First-principles data

formula  space group  system  method  calculated bandgap energy [eV]  lab value
monoclinic Cd7SSe2Te4  Cm  +1.6% biaxial strain in the (001) plane  PBE0  1.8  -
wurtzite SiGe  P63mc  -  DFT (PBEsol)  0.4  Si0.5Ge0.5 (alloy, amorphous): optical gap = 1.45 eV (film, hydrogenated a-Si,Ge:H, about 50 at.% Ge, glow discharge, Tauc plot)
orthorhombic FeZnSn8  C222  -  DFT (PBEsol)  0.0  -
cubic ordered Sn0.5Si0.5O2  F-43m  at 2 GPa  RPBE  3.2  -
tetragonal Ba2ZrSnO6  P4/mmm  +2.4% biaxial strain in the (110) plane, other dimensions held  r2SCAN+rVV10  3.4  unstrained BaZr0.5Sn0.5O3 (alloy, Pm-3m): band gap = 4.2 eV (UV-vis diffuse reflectance at room temperature)
Co3NiSi4  R3  +0.75% biaxial strain in the (0001) plane  DFT (PBEsol)  0.0  -
cubic strontium titanium oxide  -  +3% biaxial strain in the (001) plane, other dimensions held  GW (G0W0 from LDA)  3.1  unstrained SrTiO3 (Pm-3m): band gap = 3.2 eV (298 K)
monoclinic ordered Sn0.375Ge0.625  Pm  -  r2SCAN+D3(BJ)  0.0  -